Simulation summary

PET-OMAD-S (machine-learned potential) predicts that double perovskite Sr2AlNbO6 (ε_biax = +1% in the (111) plane) has a mean atomic volume of 11.9 A^3/atom.
DFT (r2SCAN) gives RbCsHgTe in F-43m, cubic a mean atomic volume of 43.0 A^3/atom.
DFT (PBEsol) gives K2Ti2F4BrCl3 in I4mm a mean atomic volume of 21.1 A^3/atom.
PET-MAD-S 1.6 (machine-learned potential) predicts that Ba2Cu2STeSe in Cm, monoclinic has a mean atomic volume of 26.0 A^3/atom.
DFT (r2SCAN) gives ZrZnAg in I4mm a mean atomic volume of 17.9 A^3/atom.
hybrid DFT (HSE06) predicts that GePbS4 in I-4, tetragonal has a mean atomic volume of 28.1 A^3/atom.
DFT (PBEsol) gives SrCaF4 in P4/mmm, tetragonal a mean atomic volume of 14.6 A^3/atom.
hybrid DFT (HSE06) predicts that PbZn3Te4 in P-43m, cubic has a mean atomic volume of 33.4 A^3/atom.
WC predicts that ZrTi3S8 in R-3m, rhombohedral has a mean atomic volume of 19.7 A^3/atom.
DFT-LDA gives Li2SrSnTe2Se2 in Fmm2, orthorhombic a mean atomic volume of 26.2 A^3/atom.
DFT (PBEsol) gives Y2Sb in P4/nmm, tetragonal a mean atomic volume of 27.2 A^3/atom.
PET-MAD-S 1.6 (machine-learned potential) gives Cd3Zn3SeTe5 in P3m1 a mean atomic volume of 30.8 A^3/atom.
hybrid DFT (HSE06) predicts that ScZrRhCu in F-43m (at 6 GPa) has a mean atomic volume of 16.6 A^3/atom.
DFT-LDA gives Ca2HgZnS4 in R3m, rhombohedral a mean atomic volume of 25.1 A^3/atom.
As measured, PoO2 (Fm-3m) has a volume of 14.93 Å³/atom (diffraction). hybrid DFT (HSE06) predicts that PoO2 in Fm-3m, cubic has a mean atomic volume of 13.3 A^3/atom.
MACE-MPA-0 (machine-learned potential) gives InGaY4Sb6 in Cm a mean atomic volume of 35.6 A^3/atom.
BLYP gives HfSiC2 in Pmc2_1, orthorhombic a mean atomic volume of 13.5 A^3/atom.
HISS gives PtNi2Ga in P4/mmm, tetragonal (remark: doubtful: it relaxed to a cell whose proportions differ from the given one's by over 8%) a mean atomic volume of 13.2 A^3/atom.
r²SCAN+rVV10 gives LaMg2Ag4 in I4/mmm a mean atomic volume of 20.5 A^3/atom.
r²SCAN+SOC predicts that TaAlSn in Imma, orthorhombic has a mean atomic volume of 22.6 A^3/atom.
vdW-DF-cx gives YScAg4 in C2/m, monoclinic a mean atomic volume of 19.3 A^3/atom.
DFT (r2SCAN) gives VMoP2 in P-3m1, trigonal a mean atomic volume of 13.8 A^3/atom.
DFT (r2SCAN) predicts that MgSe in P4_2/mnm, tetragonal (ε_biax = -0.8% in the (100) plane) has a mean atomic volume of 27.3 A^3/atom.
DFT (PBEsol) predicts that Ba2Mg2As2O in I4/mmm has a mean atomic volume of 23.2 A^3/atom.